DFT results

Within r2SCAN, VO2 (I4/m, No. 87) is found to have a volume of 12.0 Å³ per atom. Experimentally, VO2 (P21/c) has a volume of 9.79 Å³/atom (diffraction).
Co2PdTa4Se12 (C2/m) was studied in r²SCAN+rVV10, where its density equals 7.75 g/cm³, its cohesive energy equals 4.99 eV/atom and its states at Fermi level equals 0.05 per eV per atom.
The (103) surface of NiPd3 (P4/mmm, No. 123) was studied in r2SCAN, where its work function equals 4.82 eV.
Within r²SCAN+rVV10, CdAlBS4 (I-4, No. 82) is found to have a formation energy of -0.83 eV per atom.
Within HSE06, ordered Mg0.2Cd0.8O (I4/mmm, No. 139) is found to have a theoretical band gap of 1.21 eV.
Within r2SCAN, Sc3Ti5N5 (C2/m, No. 12) is found to have a net magnetic moment of 0.00 μB per atom.
Within DD-r²SCANH with spin-orbit coupling, LiSr3AlSb2Se2 (P21/c, No. 14) is found to have a theoretical band gap of 1.65 eV.
HfNiH3 (R-3c, No. 167) was studied in r2SCAN, where its net magnetic moment equals 0.00 μB per atom.
SrIr2As2 (P3221) was studied in HSE06, where its theoretical least direct gap equals 0.56 eV and its theoretical band gap with spin-orbit coupling equals 0.40 eV.
Sc3Sb2Te (Immm, No. 71) was studied in r²SCAN+rVV10, where its shear modulus equals 44 GPa and its Young's modulus equals 109 GPa.
Within the study of a defect (r²SCAN, against HSE06's band edges), H_i in YCu2ScSe4 (P3m1, No. 156) is found to have a defect's formation energy in mid-gap, under the growth that favours it of 1.77 eV.
Within r²SCAN+rVV10, Ag12Te (P4/nmm, No. 129) is found to have a shear modulus of 23 GPa and a Young's modulus of 65 GPa.